When VCsBr3 (No. 194) (ε_biax = +4.5% in the (10-10) plane, all other strains zero) is calculated with PBEsol (remark: not the ground state), the calculated band gap is 0.6 eV. We ran MS2 on a sheet of GaTe and found that its calculated band gap is 1.8 eV. When zinc-blende InAs (No. 216) ((001) biaxial strain, ε = -4.5%) is calculated with PBEsol+D3, the calculated band gap is 0.0 eV. In experiments on unstrained InAs (sphalerite, F-43m), the band gap is 0.36 eV (at Γ). We ran PBE0 on pseudocubic In2CdSe4 (ε_[100] = -3.6%, uniaxial) and found that its calculated band gap is 2.5 eV. In experiments on unstrained In2CdSe4 (P-42m), the band gap is 1.55 eV (photocurrent spectral response in a photoelectrochemical cell). We ran TPSS on Ni3Co3Mn2 (No. 115) and found that its calculated band gap is 0.0 eV. When ordered SnS1.5Se0.5 (No. 8) (ε_biax = +1.5% in the (100) plane, all other strains zero) is calculated with HSE06@PBE, the calculated band gap is 1.7 eV. We ran r2SCAN on BiKTe2 (No. 166) and found that its calculated band gap is 1.4 eV. We ran HSE06@PBE on HfZr3O8 (Amm2) (-1% biaxial strain in the (001) plane) and found that its calculated band gap is 6.3 eV. We ran PBE+D3(BJ) on rock-salt KF ([001] axis strained by +2%, remaining dimensions unchanged) and found that its calculated band gap is 6.1 eV. Measurements on unstrained KF (rock salt, Fm-3m) find a band gap of 10.8 eV (mostly low-temperature values). When InScO3 (P63/mmc) is calculated with PBE0, the calculated band gap is 4.7 eV. We ran PBE on Al7Pt (No. 47) and found that its calculated band gap is 0.0 eV. We ran HSE06 on VTaO5 (No. 63) and found that its calculated band gap is 2.2 eV. When ScBN2 (No. 189) (at the lattice parameters of GaBN2) is calculated with r2SCAN+rVV10, the calculated band gap is 0.5 eV. When Ti3Ni (No. 166) is calculated with PBEsol, the calculated band gap is 0.0 eV. When Ta2LiNaO4 (No. 164) is calculated with WC, the calculated band gap is 1.5 eV. We ran r2SCAN on Al2LuLaO6 (No. 14) (at the lattice parameters of YLuAl2O6) and found that its calculated band gap is 4.0 eV. We ran HSE06@PBE on GaPO4 (No. 82) and found that its calculated band gap is 6.5 eV. In experiments on GaPO4 (P3121), the band gap is 7.1 eV. When LuYF6 (No. 10) is calculated with LAK, the calculated band gap is 7.8 eV. We ran HSE06@PBE on ordered Al0.75Ga0.25N (No. 221) (pressure: 3 GPa) and found that its calculated band gap is 3.3 eV. In experiments on Al0.75Ga0.25N (alloy, wurtzite, P63mc), the band gap is 5.25 eV (film, 300 K, deep-UV photoluminescence). We ran PBEsol on WN (P63mc) (on the lattice of NbN) and found that its calculated band gap is 0.0 eV. We ran HSE06 on Al3YO6 (No. 146) and found that its calculated band gap is 6.8 eV. When ordered In0.75Ga0.25S (No. 97) (pressure: 0.5 GPa) is calculated with r2SCAN, the calculated band gap is 0.4 eV. We ran HSE06@PBE on Mo3WSe3Te5 (No. 156) (under +3.38% shear between [1-100] and [0001]) and found that its calculated band gap is 1.0 eV. We ran PBE on ScInSi2O7 (No. 5) and found that its calculated band gap is 3.5 eV.